First-principles data

Ti2ZrHfS8 (space group Pm), -3.6% biaxial strain in the (001) plane, other dimensions held; PBEsol; calculated smallest direct gap: 0.210 eV
ZnCd2MgS4 (space group P3m1), +1% uniaxial strain along [1-100]; mBJ; calculated smallest direct gap: 2.950 eV
MgS (space group P63mc), +3% biaxial strain in the (0001) plane, other dimensions held; HSE06@PBE; calculated smallest direct gap: 4.070 eV
rock-salt MgSe (space group Fm-3m); GW (G0W0 from PBE); calculated smallest direct gap: 3.783 eV; vs measured: MgSe (zincblende, F-43m): band gap 4.0 eV
Cd3Na2Te4 (space group P-43m), at 1 GPa; HSE06@PBE; calculated smallest direct gap: 1.754 eV
InScN2 (space group P3m1); HSE06; calculated smallest direct gap: 2.374 eV
HfGeSi2O8 (space group I-4m2); PBE0; calculated smallest direct gap: 4.004 eV
Pb2Cs2Cl3I3 (space group P-4m2), at 6 GPa; HSE06; calculated smallest direct gap: 2.072 eV
AuBr (space group I41/amd), at 6 GPa; GW (G0W0 from PBE); calculated smallest direct gap: 1.452 eV
trigonal Se (space group P3221); HSE06; calculated smallest direct gap: 1.186 eV; vs measured: smallest direct gap 1.95 eV (at an unstated temperature)
ordered Si0.375Ge0.625 (space group P-43m), +1% biaxial strain in the (001) plane, other dimensions held; GFN1-xTB (tight binding); calculated smallest direct gap: 0.322 eV
Ge7Si5 (space group P3m1); HSE06; calculated smallest direct gap: 0.961 eV
MgRbCsSe2 (space group P-4m2); PBEsol; calculated smallest direct gap: 1.653 eV
LaAsO4 (space group I41/amd), at 16 GPa; r2SCAN; calculated smallest direct gap: 5.488 eV
Mg2GeTiO6 (space group Cc), on the lattice of Mg2GeSiO6; r2SCAN; calculated smallest direct gap: 4.330 eV
BIn2N3 (space group P3m1); SCAN; calculated smallest direct gap: 0.579 eV
Ga3Al4P2As5 (space group Cm), -3% biaxial strain in the (010) plane; HSE06@PBE; calculated smallest direct gap: 1.929 eV
Al2O3 (space group R-3); PBE; calculated smallest direct gap: 5.676 eV; vs measured: Al2O3 (corundum, R-3c): band gap 9.1 eV (300 K, normal-incidence specular reflectance)
rutile-type CaCl2; GW (G0W0 from LDA); calculated smallest direct gap: 8.178 eV; vs measured: CaCl2 (Pnnm): band gap 10.5 eV (single crystal, XPS and quantum yield)
2H-WSe2, +1.5% biaxial strain in the (0001) plane; r2SCAN; calculated smallest direct gap: 1.460 eV; vs measured: unstrained WSe2 (P63/mmc): smallest direct gap 1.69 eV (0 K, reflectance of the A exciton)
orthorhombic perovskite ZnNaF3, +3% biaxial strain in the (001) plane; HSE06@PBE; calculated smallest direct gap: 6.253 eV
K2PtCl6-type TiRb2Cl6; HSE06; calculated smallest direct gap: 3.561 eV
SnCdO2 (space group P4mm); HSE06@PBE; calculated smallest direct gap: 1.438 eV
YGa2N3 (space group Immm); HSE06; calculated smallest direct gap: 1.870 eV